Computed values

formula; space group; system; theory; result; experiment
SrCaZrTiO6; F-43m; -; DFT-PBE; formation enthalpy -3.14 eV atom⁻¹; -
Zr₃Ti₃MoN₇ (zirconium titanium molybdenum nitride); Cm, #8; -; WC; electronic density of states near the Fermi level (within about 0.4 eV) 0.449 states/eV per atom; -
tripotassium antimonide; P6₃/mmc, #194; at a pressure of 4.5 GPa; vdW-DF-cx; computed energy gap 0.80 eV; K3Sb (α, P63/mmc) at ambient pressure: band gap = 1.1 eV
alpha-trimagnesium diantimonide; -; -; PET-OMAD-S (machine-learned potential); "second-order elastic constant C44 17.83 GPa; ν_H 0.314; polycrystalline longitudinal elastic wave velocity v_l 4.165 km s⁻¹; polycrystalline transverse sound velocity 2.169 km s⁻¹; Debye temperature from elastic constants 244.8 K"; longitudinal speed of sound = 3.794 km/s (polycrystal, resonant ultrasound spectroscopy), transverse speed of sound = 1.984 km/s (polycrystal, resonant ultrasound spectroscopy), Debye temperature = 241 K (single crystal, calorimetric, T^3 term of low-temperature heat capacity)
IrCu₆Al intermetallic; R-3m, #166; -3% (0001) biaxial strain, out-of-plane dimension fixed; DFT-PBE; electronic density of states near the Fermi level (within about 0.2 eV) 0.487 states/eV per atom; -
YSc₂In₂N₅ (yttrium scandium indium nitride); Immm, #71; -; MACE-MPA-0 (machine-learned potential); average volume per atom 12.8 Å3/atom; -
ordered Si₀.₅Ge₀.₅O₂; I-4m2, #119; -; revTPSS; computed direct band gap 3.976 eV; -
tetragonal zirconium oxide sulfide; P4/nmm, #129; under uniaxial strain of -3% in the [110] direction, other dimensions fixed; DFT-r2SCAN; "E(ε) − E(0) 13.58 meV per atom; uniaxial stress σ (positive in tension) -11.01 GPa"; -
calcium difluoride; Pnnm, #58; -; DFT-PBE; average volume per atom 16.5 Å3/atom; CaF2 (Fm-3m): volume = 13.58 Å³/atom (diffraction)
HT-clinoenstatite magnesium metasilicate; -; uniaxial strain ∥ [100]: -0.5%; HSE06@PBE; computed energy gap 6.36 eV; unstrained MgSiO3 (enstatite, Pbca): band gap = 8.8 eV (300 K, normal-incidence specular reflectance)
gallium mononitride; P-6m2, #187; -; GFN1-xTB (tight binding); ΔE relative to the WZ phase 589.0 meV per atom; -
alpha-NaS; P-62m; -; DFT-PBEsol; "a-axis length 7.589 Å; length of lattice vector c 5.268 Å; density 2.087 g/cm3; average nearest-neighbor distance 2.501 Å; minimum pair distance r_min around Na sites 2.829 Å"; a = 7.629, c = 5.394 Å (X-ray rotation and powder photographs), density = 2.01 g/cm³ (α, Na2O2 type)